{"formula": "copper aluminum indium sulfide (Cu4AlInS6)", "sg": "Cm, No. 8", "case": "+2% [001] uniaxial strain, lateral dimensions fixed", "xc": "HISS", "density of states within about 0.4 eV of the Fermi level [states/eV per atom]": 0.384, "energy relative to the unstrained cell [meV/atom]": 2.777, "uniaxial stress, positive in tension [GPa]": 2.340}
{"formula": "barium cobalt arsenide (BaCo6As2)", "sg": "P4/mmm, No. 123", "xc": "PBEsol+DMFT", "largest lasting moment of a d shell in the paramagnet [μB]": 1.097, "largest instantaneous moment of a d shell [μB]": 1.661, "mass enhancement of the quasiparticles": 2.415}
{"formula": "TiV2NiSi2", "sg": "R-3m", "case": "-3% biaxial strain in the (0001) plane", "xc": "r2SCAN", "volume [Å³ per atom]": 15.1}
{"formula": "Sr2SnO4 (distrontium stannate)", "sg": "P42/ncm, No. 138", "case": "(001) biaxial strain, ε = +1.2%", "xc": "PBEsol", "volume [Å³ per atom]": 15.1}
{"formula": "CdCo2In2MgNi2", "sg": "P-4m2, No. 115", "case": "external pressure of 8 GPa", "xc": "PBEsol", "volume [Å³ per atom]": 13.5}
{"formula": "Ca2ClFeO3", "sg": "P4/nmm, No. 129", "case": "(001) biaxial strain, ε = +2%", "xc": "SevenNet-l3i5 (machine-learned potential)", "volume [Å³ per atom]": 15.2, "experimental value": "unstrained Ca2ClFeO3 (P4/nmm): volume 14.44 Å³/atom (diffraction)"}
{"formula": "Al4AsPSb2", "sg": "Cm, No. 8", "case": "+3% [001] uniaxial strain, lateral dimensions fixed", "xc": "HSE06", "calculated band gap [eV]": 1.49}
{"formula": "BGa2InP4", "sg": "Amm2, No. 38", "xc": "sX-LDA", "calculated band gap [eV]": 0.68}